Calculated properties

r2SCAN meta-GGA run on Si4CSn3 (No. 160), under 2 GPa finished: average volume per atom = 22.4 Å³/atom
r2SCAN meta-GGA run on BaGa2Se4 (No. 66) finished: average volume per atom = 29.4 Å³/atom
r²SCAN-L run on Ba6InAu (No. 139) finished: DOS within ~0.2 eV of EF = 1.042 states/eV per atom
HSE06 hybrid DFT run on CdZn3Se2Te2 (No. 160) finished: heat of formation = -0.71 eV atom⁻¹
PET-OMat-S (machine-learned potential) run on TiNb3Co8 (No. 156) (remark: without LO-TO splitting) finished: top zone-centre optical mode = 358 1/cm
PET-OMAD-S (machine-learned potential) run on BeMg6Te7 (No. 146) finished: bulk modulus K = 37 GPa
HLE17 run on BaFe2As4O14 (C2/c) (remark: not the ground state) finished: magnetic moment per atom = 0.48 μB per atom
r2SCAN meta-GGA run on Co5Si3 (No. 65) finished: DOS within ~0.2 eV of EF = 0.443 states/eV per atom, spin polarisation near the Fermi level = 0.54 %, maximum local spin moment = 0.975 Bohr magnetons
r2SCAN meta-GGA run on CaMn2P2 (No. 139), ferromagnetic configuration finished: DOS within ~0.4 eV of EF = 0.661 states/eV per atom, spin polarisation near the Fermi level = 6.33 %, maximum local spin moment = 2.574 Bohr magnetons; vs measured: CaMn2P2 (P-3m1): ordered moment 4.2 μB (for Mn, give or take 0.5, at a low temperature, by neutron diffraction, on a single crystal)
r2SCAN meta-GGA run on Ga4Al2N3AsP2 (No. 146), ε_biax = +1.6% in the (0001) plane finished: calculated E_gap = 0.00 eV
BLYP run on rock-salt aluminum phosphide (No. 225) finished: average volume per atom = 17.6 Å³/atom
GGA-PBEsol run on Ni3S (No. 12), under 5 GPa finished: average volume per atom = 11.1 Å³/atom
MACE-MPA-0 (machine-learned potential) run on cobalt digermanide (No. 64), ε_biax = +1.5% in the (100) plane finished: average volume per atom = 14.9 Å³/atom
r2SCAN meta-GGA run on B2 ErZn (No. 221), using the YZn cell parameters finished: DOS within ~0.2 eV of EF = 1.709 states/eV per atom, average vF = 1.849 10⁵ m/s, spin polarisation near the Fermi level = -59.69 %, maximum local spin moment = 2.769 Bohr magnetons
AM05 run on Sr2FeCrSe6 (No. 225) finished: DOS within ~0.2 eV of EF = 0.940 states/eV per atom, spin polarisation near the Fermi level = 17.10 %, maximum local spin moment = 2.982 Bohr magnetons
AK13 run on MnCrF5 (No. 15) finished: maximum local spin moment = 4.701 Bohr magnetons
SOGGA run on Mn3Ni5 (No. 65), -1% [010] uniaxial strain finished: DOS within ~0.2 eV of EF = 0.866 states/eV per atom, spin polarisation near the Fermi level = 19.16 %, maximum local spin moment = 3.275 Bohr magnetons
MACE-MPA-0 (machine-learned potential) run on TlRbSn2O3 (No. 166) (remark: without LO-TO splitting) finished: top zone-centre optical mode = 545 1/cm
GFN1-xTB (tight binding) run on Pt7Pd (No. 225), ε_biax = +0.75% in the (001) plane finished: energy relative to the unstrained structure = 0.291 meV/atom, average in-plane stress (tensile positive) = 0.348 GPa
GGA-PBEsol run on Ta2Co2SiGe (No. 6) finished: DOS within ~0.2 eV of EF = 0.756 states/eV per atom
r2SCAN meta-GGA run on WNi7 (No. 187) finished: DOS within ~0.2 eV of EF = 0.911 states/eV per atom
rev-vdW-DF2 run on GeSiC (No. 164), ε_biax = -2.4% in the (0001) plane finished: DOS within ~0.2 eV of EF = 0.172 states/eV per atom, energy relative to the unstrained structure = 18.97 meV/atom, average in-plane stress (tensile positive) = -8.737 GPa
HSE06 hybrid DFT run on Nb4MoSi3C8 (No. 156), ε_biax = +1.6% in the (0001) plane finished: calculated E_gap = 0.00 eV
PBE0-1/3 run on Mg2HgZnSe3S (Cm), at 3 GPa finished: calculated E_gap = 3.58 eV